gillespite-type SrCrSi4O10: theory against experiment

Volume. Calculations give 13.59 Å³/atom with r2SCAN meta-GGA, 13.54 Å³/atom with DFT (PBEsol), 13.54 Å³/atom with HISS, 13.61 Å³/atom with r2SCAN+U, 14.15 Å³/atom with SevenNet-0 (machine-learned potential) and 13.69 Å³/atom with HSE06 hybrid DFT. Measurements give 13.50 Å³/atom (diffraction).

Lattice constant a. Calculations give 7.441 Å with DFT (PBEsol). Experiment gives 7.456 Å (single crystal, single-crystal X-ray diffraction).

Lattice constant c. Calculations give 15.65 Å with DFT (PBEsol). Experiment gives 15.541 Å (diffraction).